DFT results

tetragonal intermetallic Rh$_{5}$Cd (space group P4/mmm)
functional: PBEsol
density of states N(E) averaged over approximately E$_{F}$ ± 0.4 eV: 1.242 states/eV per atom
ω$_{max}$(Γ) of the simulation cell: 235.0 cm^-1

rhombohedral intermetallic Ba$_{2}$AgCu$_{2}$ (space group R$\bar{3}$m)
functional: PBEsol
remark: without LO-TO splitting
highest optical phonon frequency at Γ: 188 cm^-1

cubic barium indium oxide (BaIn$_{2}$O$_{4}$) (space group Fd$\bar{3}$m), at 3 gigapascals
functional: LDA
calculated minimum direct band gap: 1.880 eV
experiment: BaIn2O4 (monoclinic, P21/c) at ambient pressure: band gap = 2.8 eV (powder, diffuse reflectance)

tetragonal intermetallic Mn$_{3}$Ni$_{2}$ (space group P4/mmm)
functional: optB88-vdW+SOC
remark: doubtful
density of states N(E) averaged over approximately E$_{F}$ ± 0.2 eV: 0.910 states/eV per atom
maximum site-projected spin moment: 3.402 Bohr magnetons
largest orbital moment magnitude on any atom: 0.050 Bohr magnetons

tetragonal rubidium cadmium arsenide (RbCdAs) (space group P4/nmm)
functional: LAK
harmonic mean of the directional hole effective masses: 0.512 m_0

rhombohedral strontium telluride (Sr$_{4}$Te$_{3}$) (space group R$\bar{3}$m), at 2 gigapascals
functional: PBEsol
remark: without LO-TO splitting
highest optical phonon frequency at Γ: 160 cm^-1

monoclinic gallium niobium oxide (GaNbO$_{4}$) (space group C2/m)
functional: r²SCAN+rVV10
E$_{f}$: -2.61 eV/atom

orthorhombic Rb$_{2}$PdF$_{3}$Br (space group Amm2)
functional: PBEsol
Voigt–Reuss–Hill shear modulus: 9.38 GPa
modulus of elasticity (Hill average): 24.04 GPa
Poisson's ratio (Hill): 0.282
polycrystalline P-wave velocity: 2.655 km/s
polycrystalline transverse sound velocity: 1.463 km/s
elastic-constant Debye temperature T$_{D}$: 172.1 K

trigonal HfSnS$_{2}$Te$_{2}$ (space group P$\bar{3}$m1)
functional: rVV10
E$_{f}$: -0.62 eV/atom

tetragonal yttrium indium scandium telluride (YInSc$_{2}$Te$_{2}$) (space group P4mm)
functional: PBEsol
remark: doubtful: the cell and its end members may not have kept one structure
formation energy referenced to the P4/nmm phases of YScTe and InScTe: 56.35 meV atom⁻¹

rhombohedral bismuth selenide (Bi$_{2}$Se$_{3}$) (space group R$\bar{3}$c)
functional: r²SCAN
remark: without LO-TO splitting
highest optical phonon frequency at Γ: 173 cm^-1
experiment: Bi2Se3 (rhombohedral tetradymite, R-3m): highest zone-centre phonon = 178.2 cm⁻¹ (single crystal, 10 K, Raman scattering)

cubic Ga$_{4}$AsN$_{3}$ (space group P$\bar{4}$3m)
functional: r²SCAN
remark: metallic, and in good metals electrons carry most of the heat; the lattice part leaves out scattering by electrons, so may be too high
κ$_{l}$,avg (300 K): 34.05 W m-1 K-1
directionally averaged lattice thermal conductivity at room temperature without isotope scattering: 35.05 W m-1 K-1

trigonal magnesium cadmium tin sulfide (MgCdSnS$_{3}$) (space group P3m1), (11$\bar{2}$0)-plane biaxial strain: +1%, cell clamped out of plane
functional: LDA
calculated energy band gap: 0.37 eV

gamma-P$_{3}$N$_{5}$ (space group Imm2), at 16 gigapascals
functional: PBEsol
remark: without LO-TO splitting
highest optical phonon frequency at Γ: 1199 cm^-1

α-PbO (space group P4/nmm), +1.5% uniaxial strain along [001]
functional: HSE06
calculated minimum direct band gap: 3.217 eV
experiment: unstrained PbO (P4/nmm): smallest direct gap = 2.84 eV (300 K, optical absorption)

monoclinic Sn$_{2}$SSe (space group Cm)
functional: PBEsol
lattice parameter a: 7.159 Å
b-axis length: 4.134 Å
cell length c: 7.152 Å
density: 5.802 g/cm3
average nearest-neighbor distance ⟨d$_{NN}$⟩: 2.888 Å
Se–neighbour distance averaged over the 6 closest atoms: 2.963 Å